beta-GaSe, under 2 GPa pressure; GW (G₀W₀@HSE06); theoretical smallest direct gap 2.446 eV; vs measured: GaSe (P63/mmc) at ambient pressure: smallest direct gap = 1.97 eV (powder, diffuse reflectance)
AgLuMg₂ [#216]; DFT-PBEsol; density of states within about 0.2 eV of the Fermi level 0.595 states/eV per atom; mean Fermi velocity 4.915 10⁵ m/s; shear modulus (Hill average) 25.77 GPa; Young's modulus (Hill average) 67.50 GPa; elastic constant C11 73.65 GPa; elastic constant C12 51.83 GPa